Calculated properties

r2SCAN run on HfOsCoGa (F-43m) finished: lowest optical phonon at the zone centre (negative if imaginary) = 184.1 cm⁻¹
MS-B86bl run on YZr2N3 (I4/mmm) finished: volume = 12.9 Å³ per atom
revM06 run on K2TiO3 (Imm2) finished: theoretical band gap = 7.07 eV
BEEF-vdW run on CsAuS (Cmcm) finished: formation energy = -0.87 eV per atom
PBEsol run on NaInGeO4 (I-4) finished: theoretical smallest direct gap = 2.699 eV
r2SCAN+rVV10 run on SiC2O4 (C2/c) finished: mean distance from the Si site to its 4 nearest neighbours = 1.966 Å
PET-OMat-S+D3(BJ) (machine-learned potential) run on Mg2CdO3 (P-3m1) finished: volume = 10.6 Å³ per atom
PBEsol run on GaAl2BAs4 (P3m1) finished: volume = 20.5 Å³ per atom
PET-MAD-S 1.6 (machine-learned potential) run on NbIr2Al (Fm-3m) (remark: without LO-TO splitting) finished: highest zone-center phonon = 252 cm⁻¹
r2SCAN run on HfCuSn (F-43m) finished: formation energy = -0.21 eV per atom
PBEsol run on CoPt (R-3m) finished: density of states within about 0.2 eV of the Fermi level = 0.995 states/eV per atom, mean Fermi velocity = 3.847 10⁵ m/s, spin polarisation near the Fermi level = -52.24 %, largest spin moment on one atom = 1.874 μB; vs measured: CoPt (P4/mmm): ordered moment = 1.7 μB (for Co, on a powder)
PBEsol run on VCr2Co6Al3 (Immm) finished: density of states within about 0.4 eV of the Fermi level = 0.780 states/eV per atom, spin polarisation near the Fermi level = 78.76 %, shear modulus (Hill average) = 104.6 GPa, Young's modulus (Hill average) = 270.6 GPa, highest zone-centre vibration of the computed cell = 385.6 cm⁻¹, largest spin moment on one atom = 1.730 μB
HSE06 run on ilmenite-type LiNbO3, shear strain of +1.5% between the [1-100] and [11-20] directions finished: mean distance to the nearest neighbour = 1.926 Å, shortest distance from Nb to its first shell of neighbours = 1.871 Å, longest distance from Nb to its first shell of neighbours = 2.127 Å
r2SCAN run on Cu2ZnSnSe4 (I-42m), +2% biaxial strain in the (110) plane finished: lowest optical phonon at the zone centre (negative if imaginary) = 61.10 cm⁻¹
WC run on V2RhSi2 (P4/mbm), lattice fixed to that of Ti2RhSi2 finished: magnetic moment = 0.45 μB per atom
LDA run on Cu3Au-type Mn3Ge finished: density of states within about 0.2 eV of the Fermi level = 1.125 states/eV per atom, mean Fermi velocity = 1.932 10⁵ m/s, spin polarisation near the Fermi level = 66.98 %, largest spin moment on one atom = 1.568 μB; vs measured: ordered moment = 0.87 μB (powder, for Mn, saturation magnetisation per Mn)
PBEsol+D3(BJ) run on Cs2TeBr3Cl3 (Cm) (remark: doubtful) finished: electron effective mass = 0.38 electron masses
PBEsol run on ZrNb3C3 (R3m) finished: lowest optical phonon at the zone centre (negative if imaginary) = 78.28 cm⁻¹
r2SCAN+SOC run on CsBiSTe (R3m) finished: volume = 36.0 Å³ per atom
r2SCAN run on ScY3Ag2 (P4/mmm) finished: formation energy = -0.20 eV per atom
r2SCAN run on Y4CS3 (I4/mmm) finished: formation energy = -1.93 eV per atom
BEEF-vdW run on Nb2VMoC4 (R3m) finished: formation energy = -0.36 eV per atom
SevenNet-l3i5 (machine-learned potential) run on YRu2B2 (I4/mmm) finished: bulk modulus = 100 GPa
LDA (VWN) run on Ra2YMoO6 (Fm-3m) finished: density of states within about 0.2 eV of the Fermi level = 0.345 states/eV per atom
r2SCAN run on SrCa2O3 (P-3m1) finished: electron effective mass = 0.55 electron masses
MN12-SX run on KAgZn3O4 (Cm) finished: theoretical band gap = 1.72 eV
SevenNet-0+D3(BJ) (machine-learned potential) run on Bi4SeTe5 (C2/m) finished: shear modulus (Hill average) = 12.31 GPa, Young's modulus (Hill average) = 33.41 GPa, highest zone-centre vibration of the computed cell = 147.8 cm⁻¹, Poisson's ratio (Hill average) = 0.357
PET-OMAD-S (machine-learned potential) run on ScAlN2 (R-3m) finished: lowest optical phonon at the zone centre (negative if imaginary) = 211.9 cm⁻¹, mean lattice thermal conductivity at 300 K = 24.14 W/(m K), lattice thermal conductivity across the c axis at 300 K = 24.64 W/(m K), lattice thermal conductivity along the c axis at 300 K = 23.15 W/(m K), mean lattice thermal conductivity at 300 K with a single isotope of each element = 24.15 W/(m K)
PBE0+SOC run on Li2Ga2SeTe3 (C2) finished: theoretical band gap = 3.04 eV
LDA run on In2Ga2PAs3 (P3m1) (remark: doubtful: it includes the strain energy of another functional's geometry) finished: formation energy = -0.21 eV per atom
r2SCAN run on SrLiBi (P-6m2) (remark: without LO-TO splitting) finished: highest zone-center phonon = 362 cm⁻¹
r2SCAN run on HgP2 (Pna21), -1.5% uniaxial strain along [001] finished: energy relative to the unstrained cell = 1.074 meV/atom, uniaxial stress, positive in tension = -0.981 GPa